Crystal & Functional & Volume per atom [Å³ per atom] & measured \\
\hline
monoclinic nickel diphosphide & hybrid DFT (HSE06) & 14.7 & volume 14.50 Å³/atom (diffraction) \\